First-principles data

Q: What does DFT-r2SCAN give for Pb2NbWO6 in P4/mmm, tetragonal (at 8 GPa)?
A: The electronic DOS in a window of about ±0.2 eV centered on the Fermi energy is 0.332 states/eV per atom.

Task: estimate the SCAN result for KLaHf2O6 in Amm2, orthorhombic.
Answer: electron band mass 0.62 m₀

Q: What does DFT-PBE give for InGa2AlP4 in Pm, monoclinic?
A: The hole effective mass (harmonic mean over directions) is 0.220 m₀.

Task: estimate the MACE-MPA-0 (machine-learned potential) result for ordered NiGe0.25Si0.75 in Pm, monoclinic (-1.6% biaxial strain in the (001) plane).
Answer: average volume per atom 12 Å³/atom

Task: estimate the GW (G₀W₀@PBE) result for InGa5P3As3 in Pm, monoclinic.
Answer: calculated Eg^dir 1.401 eV

Task: estimate the DFT-r2SCAN result for Co4HfTaGe4 in Cmmm, orthorhombic.
Answer: average volume per atom 14 Å³/atom

Task: estimate the DFT-PBE result for ordered Cd0.5Zn0.5O in R-3m, rhombohedral.
Answer: energy relative to the P-4m2 phase 77.78 meV per atom

In the lab, InAs (F-43m) shows a shear modulus of 29.5 GPa (isotropic average of measured elastic constants) and a Young's modulus of 76 GPa (polycrystal).
Q: What does WC give for wurtzite InAs in P63mc (remark: doubtful)?
A: The Hill-averaged shear modulus GH is 23.10 GPa, the VRH Young's modulus is 60.83 GPa, the elastic stiffness coefficient c11 is 88.09 GPa, the elastic stiffness coefficient c12 is 46.03 GPa, the elastic stiffness coefficient c13 is 30.81 GPa and the elastic stiffness coefficient c33 is 106.9 GPa.

Q: What does rigid-ion Morse (force field) give for MgZn2O3 in C2/m, monoclinic (+0.75% biaxial strain in the (001) plane)?
A: The average volume per atom is 9 Å³/atom.

Q: What does DFT (LDA) give for Cu3Co in Cmmm, orthorhombic (on the lattice of Fe3Co)?
A: The total magnetic moment per atom is 0.3 μB per atom.

Q: What does DFT-r2SCAN give for NaCdSb in Pnma, orthorhombic (-1.2% biaxial strain in the (100) plane)?
A: The longest Cd bond length in the first coordination shell is 3.002 Å and the lattice strain perpendicular to the (100) planes is 0.799 %.

Task: estimate the DFT-PBEsol result for ordered Sb0.5P1.5Al in P3m1, trigonal.
Answer: lowest q = 0 optical phonon frequency ν_opt (minus sign if imaginary) 19.02 1/cm

Measurements on BN (hexagonal (layered), P63/mmc) find a smallest direct gap of 6.42 eV (film, 300 K, photocurrent excitation spectroscopy).
Task: estimate the HSE06@PBE result for BN in Fmm2, orthorhombic (-1% uniaxial strain along [010]).
Answer: calculated Eg^dir 5.914 eV

Task: estimate the DFT-PBE result for HfZrGeSiO8 in I-4 (+2.25% uniaxial strain along [100]).
Answer: average volume per atom 10 Å³/atom

Task: estimate the DFT (LDA) result for a freestanding sheet of Bi3AsSeSTe4 (on the lattice of Bi3SbSeSTe4) (remark: doubtful).
Answer: EA 4.8 eV

In experiments on GaAs (P63mc), the highest zone-centre phonon is 267 cm⁻¹ (nanostructure, Raman scattering at room temperature).
Q: What does DFT-PBEsol give for wurtzite GaAs (-0.75% uniaxial strain along [0001]) (remark: without LO-TO splitting)?
A: The maximum zone-center phonon frequency (no LO-TO splitting) is 270 1/cm.